Computed values

* keithconnite (Pd₂₀Te₇), B atom occupying a Te lattice site (B_Te) (12-fold site), on 1 of 7 sublattice sites: mBEEF DOS within ~0.4 eV of EF 0.459 states/eV per atom
* AgCu4Sn [F-43m]: WC DOS within ~0.4 eV of EF 0.372 states/eV per atom
* Nb2RhCo2 [P4/mbm], neutral Co vacancy, 30-atom cell: DFT-PBEsol DOS within ~0.4 eV of EF 0.939 states/eV per atom
* cubic LaMnAl₃ [Pm3̄m]: DFT-HSE06 DOS within ~0.4 eV of EF 0.259 states/eV per atom
* tetragonal Ca₂Pt₄GaSn₃ [P4̄m2], neutral Ca vacancy (V_Ca), 30 atoms per supercell: DFT-PBEsol DOS within ~0.4 eV of EF 0.514 states/eV per atom
* trigonal Y₃IrNi₂Al₃ [P31m]: vdW-DF2 DOS within ~0.4 eV of EF 0.766 states/eV per atom
* orthorhombic Ti₄SiN₂ [Cmcm]: BEEF-vdW DOS within ~0.4 eV of EF 0.529 states/eV per atom
* tetragonal TiZnIn₂ [P4/mmm], Au atom occupying a Zn lattice site (Au_Zn), on 1 of 8 sublattice sites: DFT-r2SCAN DOS within ~0.4 eV of EF 0.358 states/eV per atom
* Rh4Zn3Sb [I4/mmm], neutral Zn-on-Sb antisite, 32-atom cell: optB88-vdW DOS within ~0.4 eV of EF 0.332 states/eV per atom
* tetragonal YScSe₂ [P4/mmm], neutral Sc on the Se site (Sc_Se) (next to 4 Sc and 2 Y), 32 atoms per supercell: DFT (LDA) DOS within ~0.4 eV of EF 0.655 states/eV per atom
* CaCu5-type SrPt₅, neutral Pt vacancy (V_Pt) (6-fold site), 36 atoms per supercell: DFT-PBEsol DOS within ~0.4 eV of EF 0.706 states/eV per atom
* hexagonal Ag₆InSn [P6̄m2], neutral Sn self-interstitial (Snᵢ), 24 atoms per supercell: DFT-HSE06 (remark: doubtful) DOS within ~0.4 eV of EF 0.229 states/eV per atom
* monoclinic Mg₂RhAl₄Ge₂ [C2/m]: DFT-PBEsol DOS within ~0.4 eV of EF 0.262 states/eV per atom
* orthorhombic ScIrGa [Pnma], Zn atom occupying a Ga lattice site (Zn_Ga), on 1 of 8 sublattice sites: DFT-HSE06 DOS within ~0.4 eV of EF 0.426 states/eV per atom
* rhombohedral ordered Si₀.₅Ge₀.₂₅Sn₀.₂₅ [R3m], Sb atom occupying a Sn lattice site (Sb_Sn) (site 1 of 2), on 1 of 8 sublattice sites: DFT-PBEsol DOS within ~0.4 eV of EF 0.186 states/eV per atom
* Ti2Co3Sn2 [R3m]: r2SCAN+rVV10 DOS within ~0.4 eV of EF 0.409 states/eV per atom, near-EF spin polarization 54.54 %, largest single-site spin moment (m_max) 1.190 Bohr magnetons
* tetragonal Ta₃Pd₂ [I4/mmm], neutral Pd vacancy (V_Pd), 25 atoms per supercell: DFT-r2SCAN DOS within ~0.4 eV of EF 0.727 states/eV per atom
* monoclinic SnHfNb₂S₈ [P2/m], neutral Sn on the Nb site (Sn_Nb) (site 1 of 2), 24 atoms per supercell: HSE03 DOS within ~0.4 eV of EF 0.322 states/eV per atom
* tetragonal Mg₃NiAu₂ [P4/mmm]: MVS DOS within ~0.4 eV of EF 0.368 states/eV per atom
* hexagonal TiCr₆P₄ [P6̄m2], neutral H interstitial (Hᵢ), 33 atoms per supercell: MS0 DOS within ~0.4 eV of EF 0.523 states/eV per atom, near-EF spin polarization -13.38 %, largest single-site spin moment (m_max) 1.667 Bohr magnetons
* VW2B2 [P4/mbm], Hf substituting for V, 1 in 6: r2SCAN+SOC DOS within ~0.4 eV of EF 0.413 states/eV per atom
* rocksalt chromium nitride [Fm3̄m]: r2SCAN+rVV10 (remark: not the ground state) DOS within ~0.4 eV of EF 0.495 states/eV per atom, near-EF spin polarization 84.40 %, largest single-site spin moment (m_max) 2.605 Bohr magnetons [lab value: ordered moment = 2.4 μB (for Cr, in the orthorhombic phase below the Néel point, by neutron diffraction)]
* CrAl7 [Fm-3m], neutral N interstitial, 32-atom cell: DFT (LDA) DOS within ~0.4 eV of EF 0.493 states/eV per atom, near-EF spin polarization -3.13 %, largest single-site spin moment (m_max) 2.526 Bohr magnetons
* CoAg [P-3m1], Au substituting for Ag (site 3 of 3), 4.17% Au: DFT-r2SCAN DOS within ~0.4 eV of EF 0.676 states/eV per atom, near-EF spin polarization -58.51 %, net spin magnetisation per cell 45.28 Bohr magnetons, largest single-site spin moment (m_max) 2.014 Bohr magnetons
* Au2Ag [I4/mmm], Li substituting for Ag, 1 in 9: HISS DOS within ~0.4 eV of EF 0.229 states/eV per atom
* NbNiAl2 [I-4m2]: DFT-HSE06 DOS within ~0.4 eV of EF 0.620 states/eV per atom
* SnAsTe₃, 2D form: HISS DOS within ~0.4 eV of EF 0.341 states/eV per atom
* tetragonal Sr₂MgAg [P4/mmm], Sn atom occupying a Mg lattice site (Sn_Mg), on 1 of 8 sublattice sites: DFT-HSE06 DOS within ~0.4 eV of EF 0.669 states/eV per atom
* tetragonal Ca₄Ag₃Bi₈ [P4̄m2], neutral Ag vacancy (V_Ag) (site 3 of 3), 30 atoms per supercell: DFT-PBEsol DOS within ~0.4 eV of EF 0.560 states/eV per atom
* monoclinic Sr₃CaPd₄Cu₂Ge₆ [Cm]: DFT-PBEsol DOS within ~0.4 eV of EF 0.544 states/eV per atom, highest Γ-point phonon frequency of the simulation cell 239.2 1/cm, mixing enthalpy with respect to Amm2 Ca₂Pd₂CuGe₃ and Amm2 Sr₂Pd₂CuGe₃ 1.104 meV per atom
* tetragonal V₂Ir₉Zn [P4/mmm], Cu atom occupying a Zn lattice site (Cu_Zn), on 1 of 4 sublattice sites: HISS DOS within ~0.4 eV of EF 0.486 states/eV per atom
* rhombohedral Ti₃AlC [R3̄m], Sn atom occupying an Al lattice site (Sn_Al), on 1 of 7 sublattice sites: DFT-PBEsol DOS within ~0.4 eV of EF 0.709 states/eV per atom